First-principles data

Task: estimate the Boltzmann equation in r2SCAN result for Mg2TaN3 (space group Cmc21).
Answer: share of the lattice thermal conductivity that is tunnelling between modes at 300 K by the Boltzmann equation in r2SCAN 0.44 %, ratio of the best direction's lattice thermal conductivity to the worst's at 300 K by the Boltzmann equation in r2SCAN 1.20, lattice thermal conductivity in its worst direction at 300 K by the Boltzmann equation in r2SCAN 31.40 W/(m K), mean width of the phonons, as a share of their frequency, at 300 K by the Boltzmann equation in r2SCAN 0.59 %, mean lattice thermal conductivity at 300 K by the Boltzmann equation in r2SCAN 33.73 W/(m K) and mean lattice thermal conductivity in r2SCAN at 300 K in grains of 20 nm 7 W/(m K)

Q: What does Boltzmann equation in r2SCAN give for Ge1 Li1 O4 Rh1 (space group Imma, #74)?
A: The share of the lattice thermal conductivity that is tunnelling between modes at 300 K by the Boltzmann equation in r2SCAN is 1.13 %, the ratio of the best direction's lattice thermal conductivity to the worst's at 300 K by the Boltzmann equation in r2SCAN is 1.06, the lattice thermal conductivity in its worst direction at 300 K by the Boltzmann equation in r2SCAN is 28.08 W/(m K), the mean width of the phonons, as a share of their frequency, at 300 K by the Boltzmann equation in r2SCAN is 0.79 % and the mean lattice thermal conductivity in r2SCAN at 300 K is 29.0 W/(m K).

Q: What does Boltzmann equation in r2SCAN give for As4 Be1 Mg1 Si2 (space group I-4, #82)?
A: The share of the lattice thermal conductivity that is tunnelling between modes at 300 K by the Boltzmann equation in r2SCAN is 0.31 %, the ratio of the best direction's lattice thermal conductivity to the worst's at 300 K by the Boltzmann equation in r2SCAN is 1.00, the lattice thermal conductivity in its worst direction at 300 K by the Boltzmann equation in r2SCAN is 30.54 W/(m K), the mean width of the phonons, as a share of their frequency, at 300 K by the Boltzmann equation in r2SCAN is 0.41 % and the mean lattice thermal conductivity at 300 K by the Boltzmann equation in r2SCAN is 30.61 W/(m K).

Q: What does Boltzmann equation in r2SCAN+rVV10 give for Zn4TeSe3 (space group R3m)?
A: The share of the lattice thermal conductivity that is tunnelling between modes at 300 K by the Boltzmann equation in r2SCAN is 1.60 %, the ratio of the best direction's lattice thermal conductivity to the worst's at 300 K by the Boltzmann equation in r2SCAN is 1.28, the lattice thermal conductivity in its worst direction at 300 K by the Boltzmann equation in r2SCAN is 10.22 W/(m K), the mean width of the phonons, as a share of their frequency, at 300 K by the Boltzmann equation in r2SCAN is 1.01 % and the mean lattice thermal conductivity at 300 K by the Boltzmann equation in r2SCAN is 12.13 W/(m K).

Q: What does Boltzmann equation in r2SCAN+rVV10 give for Ca1 Sn4 Te5 (space group I4/mmm, #139)?
A: The share of the lattice thermal conductivity that is tunnelling between modes at 300 K by the Boltzmann equation in r2SCAN is 19.38 %, the ratio of the lattice thermal conductivity in r2SCAN with dispersion forces at 300 K in the best direction to that in the worst is 2.06, the lattice thermal conductivity in r2SCAN with dispersion forces at 300 K in the worst direction is 0.84 W/(m K), the mean width of the phonons, as a share of their frequency, in r2SCAN with dispersion forces at 300 K is 6.6 % and the mean lattice thermal conductivity at 300 K by the Boltzmann equation in r2SCAN is 1.43 W/(m K).

Measurements on AgGaSe2 (I-42d) find a thermal conductivity of 1 W/(m K) (295 K).
Q: What does Boltzmann equation in r2SCAN+rVV10 give for chalcopyrite silver gallium selenide?
A: The share of the lattice thermal conductivity that is tunnelling between modes at 300 K by the Boltzmann equation in r2SCAN is 20.03 %, the ratio of the best direction's lattice thermal conductivity to the worst's at 300 K by the Boltzmann equation in r2SCAN is 1.14, the lattice thermal conductivity in its worst direction at 300 K by the Boltzmann equation in r2SCAN is 0.61 W/(m K), the mean width of the phonons, as a share of their frequency, at 300 K by the Boltzmann equation in r2SCAN is 5.53 % and the mean lattice thermal conductivity in r2SCAN with dispersion forces at 300 K is 0.669 W/(m K).

Q: What does Boltzmann equation in r2SCAN give for CdGeN2 (space group Pna21)?
A: The share of the lattice thermal conductivity that is tunnelling between modes at 300 K by the Boltzmann equation in r2SCAN is 0.50 %, the ratio of the best direction's lattice thermal conductivity to the worst's at 300 K by the Boltzmann equation in r2SCAN is 1.18, the lattice thermal conductivity in its worst direction at 300 K by the Boltzmann equation in r2SCAN is 23.37 W/(m K), the mean width of the phonons, as a share of their frequency, at 300 K by the Boltzmann equation in r2SCAN is 0.74 % and the mean lattice thermal conductivity at 300 K by the Boltzmann equation in r2SCAN is 26.11 W/(m K).

Task: estimate the Boltzmann equation in r2SCAN+rVV10 result for As1 Ga1 S1 Zn1 (space group R3m, #160).
Answer: share of the lattice thermal conductivity that is tunnelling between modes at 300 K by the Boltzmann equation in r2SCAN 1.00 %, ratio of the best direction's lattice thermal conductivity to the worst's at 300 K by the Boltzmann equation in r2SCAN 1.05, lattice thermal conductivity in its worst direction at 300 K by the Boltzmann equation in r2SCAN 21.67 W/(m K), mean width of the phonons, as a share of their frequency, at 300 K by the Boltzmann equation in r2SCAN 1.40 % and mean lattice thermal conductivity in r2SCAN with dispersion forces at 300 K 22.4 W/(m K)

Task: estimate the Boltzmann equation in r2SCAN+rVV10 result for sulvanite copper niobium selenide.
Answer: share of the lattice thermal conductivity that is tunnelling between modes at 300 K by the Boltzmann equation in r2SCAN 1.33 %, ratio of the best direction's lattice thermal conductivity to the worst's at 300 K by the Boltzmann equation in r2SCAN 1.00, lattice thermal conductivity in r2SCAN with dispersion forces at 300 K in the worst direction 6.07 W/(m K), mean width of the phonons, as a share of their frequency, at 300 K by the Boltzmann equation in r2SCAN 1.47 % and mean lattice thermal conductivity at 300 K by the Boltzmann equation in r2SCAN 6.07 W/(m K)

Task: estimate the Boltzmann equation in r2SCAN result for K1 Sb1 Zn1 (space group P6$_{3}$/mmc, #194).
Answer: share of the lattice thermal conductivity that is tunnelling between modes at 300 K by the Boltzmann equation in r2SCAN 1.91 %, ratio of the best direction's lattice thermal conductivity to the worst's at 300 K by the Boltzmann equation in r2SCAN 4.16, lattice thermal conductivity in r2SCAN at 300 K in the worst direction 0.93 W/(m K), mean width of the phonons, as a share of their frequency, at 300 K by the Boltzmann equation in r2SCAN 2.38 % and mean lattice thermal conductivity at 300 K by the Boltzmann equation in r2SCAN 2.89 W/(m K)

Q: What does Boltzmann equation in r2SCAN give for Cd1 Cu2 S2 Si1 Te2 (space group C2, #5)?
A: The share of the lattice thermal conductivity that is tunnelling between modes at 300 K by the Boltzmann equation in r2SCAN is 1.93 %, the ratio of the best direction's lattice thermal conductivity to the worst's at 300 K by the Boltzmann equation in r2SCAN is 1.12, the lattice thermal conductivity in its worst direction at 300 K by the Boltzmann equation in r2SCAN is 3.46 W/(m K), the mean width of the phonons, as a share of their frequency, at 300 K by the Boltzmann equation in r2SCAN is 2.71 % and the mean lattice thermal conductivity in r2SCAN at 300 K is 3.73 W/(m K).

Task: estimate the Boltzmann equation in r2SCAN+rVV10 result for 1T-HfS2 (space group P-3m1).
Answer: share of the lattice thermal conductivity that is tunnelling between modes at 300 K by the Boltzmann equation in r2SCAN 0.67 %, lattice thermal conductivity in its worst direction at 300 K by the Boltzmann equation in r2SCAN 2.96 W/(m K), mean width of the phonons, as a share of their frequency, at 300 K by the Boltzmann equation in r2SCAN 2.75 % and mean lattice thermal conductivity at 300 K by the Boltzmann equation in r2SCAN 13.62 W/(m K)